Simulation summary

[HSE06@PBE] ordered In₀.₅Ga₀.₅P (P3m1), at 6 GPa: calculated smallest valence-to-conduction band gap at the same k-point = 1.757 eV; vs experiment: In0.5Ga0.5P (alloy, F-43m) at ambient pressure: band gap = 1.9 eV (295 K)